Computed values

Formula  Space group  Case  expt.  Functional  Remark  Result
rhombohedral MgZn₄Se₂Te₃  R3m, no. 160  -1% uniaxial deformation along [112̄0]  -  PBEsol  -  atomic volume 27 A^3/atom
tetragonal NbRu₂Ni  P4/mmm, no. 123  -  -  LDA  -  DOS within ~0.2 eV of EF 0.856 states/eV per atom; mean carrier speed at the Fermi energy 4.222 10⁵ m/s
rhombohedral FrCrSe₂  R3̄m, no. 166  -  -  HSE06  -  elastic stiffness c33 91.03 GPa; elastic stiffness c44 26.66 GPa; highest spin magnetic moment among all atomic sites 3.266 μB; Poisson's ratio (Hill) 0.235; longitudinal sound velocity vl (polycrystalline) 3.548 km s⁻¹; transverse sound velocity vt of the polycrystalline aggregate 2.087 km s⁻¹
tetragonal AuAlGeSe₄  I4̄, no. 82  -  -  HSEsol  -  calculated E_gap 1.9 eV
InAu2Sb  P4/mmm  +1% uniaxial strain along [100]  -  SCAN  -  DOS within ~0.2 eV of EF 0.364 states/eV per atom; mean carrier speed at the Fermi energy 11.36 10⁵ m/s
orthorhombic AlB₃N₄  Amm2, no. 38  -  -  r2SCAN  -  electron effective mass 0.63 m₀
orthorhombic TiNb₁₁  Cmmm, no. 65  -  -  HISS  -  DOS within ~0.4 eV of EF 1.104 states/eV per atom
tetragonal tantalum monoarsenide  I4₁md, no. 109  +2% uniaxial deformation along [100]  -  HSE06  -  atomic volume 17 A^3/atom
orthorhombic ZrTaMo₄  Cmmm, no. 65  -  -  r2SCAN  -  enthalpy of formation -0.1 eV atom⁻¹
orthorhombic Fe₅Ru₄Si₃  Imm2, no. 44  same cell size and shape as Fe₅Co₄Si₃  -  r2SCAN  -  net magnetization 1.1 Bohr magnetons per atom
EuCd2  Imma  -  -  N12  -  net magnetization 2.3 Bohr magnetons per atom
triclinic C₃₂H₃₀O₈S₂  P1̄, no. 2  -  volume 9.78 Å³/atom (100 K, diffraction)  PET-OMat-S+D3(BJ) (machine-learned potential)  doubtful: the cell isn't fully relaxed  atomic volume 9 A^3/atom
Ba2Ag2ZnO2S2  I4/mmm  -  -  r2SCAN  -  atomic volume 19 A^3/atom
InGa3Se4  R3m  -  -  r2SCAN+D3(BJ)  -  enthalpy of formation -0.7 eV atom⁻¹
ThSi2-type uranium disilicide  -  -  formation enthalpy -129.7 kJ/mol (tetragonal, 298 K)  PET-OMat-S (machine-learned potential)  -  enthalpy of formation -0.3 eV atom⁻¹
tetragonal TiV₂Cu  P4mm, no. 99  -  -  PET-OMat-S (machine-learned potential)  -  enthalpy of formation 0.0 eV atom⁻¹